crystal & symmetry & case & theory & remark & E$_{vac}$ − E$_{CBM}$ [eV] & measured \\
\hline
InGaPAs & - & (11-20) film, about 8 Å thick (on the ordered crystal's own axes) & DFT (PBEsol) & - & 3.82 & - \\
SnOS & P2$_1$3, cubic & (001) slab, 5.7 Å film & DFT (PBEsol) & - & 5.48 & - \\
aluminium nitride & - & (10$\bar{1}$0) slab, 5.4 Å film & HSE06@PBE & - & 2.79 & AlN (P63mc): electron affinity 1.9 eV \\
α-lithium aluminium oxide & - & (11$\bar{2}$0) slab, 5.7 Å film & DFT (PBE) & - & 2.49 & - \\
NaCl-type calcium monotelluride & - & (001) slab, 12.6 Å film & hybrid DFT (HSE06) & - & 2.62 & CaTe (Fm-3m): electron affinity 3.53 eV (temperature dependence of conductivity and thermionic emission) \\
Sb$_2$SeTe$_2$ & R3m, rhombohedral & freestanding sheet, 2 layers & HSE06@PBE & doubtful & 3.90 & - \\
BAs & P63/mmc & sheet, 3 layers & DFT (r2SCAN) & - & 4.95 & - \\
Ge$_5$STe$_4$ & Cm, monoclinic & (010) slab, 8.2 Å film & DFT (PBE) & - & 4.01 & - \\
matlockite-type yttrium oxide chloride & - & (100) slab, 7.8 Å film & PBE0@PBE & - & 1.07 & - \\
NbWReS$_6$ & - & V$_\text{S}$ (q = 0) (next to 2 Nb and 1 W) in a sheet, 27-atom cell & DFT (PBE) & - & 4.53 & - \\
palladium thiophosphate & P$\bar{3}$m1, trigonal & freestanding sheet, 1 layer & DFT-LDA & - & 4.64 & - \\
dilithium telluride & - & slab model of the (111) surface, about 11 Å thick, with In for the outermost Li & SCAN & - & 2.75 & - \\
YLuO$_3$ & P3m1, trigonal & (11$\bar{2}$0) slab, 3.6 Å film & DFT (r2SCAN) & - & 1.65 & - \\
Cd$_2$SeTe & P3m1, trigonal & (11$\bar{2}$0) slab, 4.4 Å film & SCAN & - & 3.46 & - \\
magnesium zirconium trioxide & R3c, rhombohedral & (11$\bar{2}$0) slab, 10.7 Å film & DFT (PBE) & - & 2.82 & - \\
TlSe-type thallium indium sulfide & - & (100) slab, 11.6 Å film & DFT (PBEsol) & - & 4.82 & - \\